First-principles data

When tetragonal lithium copper oxide LiCuO [I4/mmm, #139] is calculated with PBE, the volume is 11.7 Å³/atom. In the lab, LiCuO (I4/mmm) shows a volume of 11.50 Å³/atom (diffraction).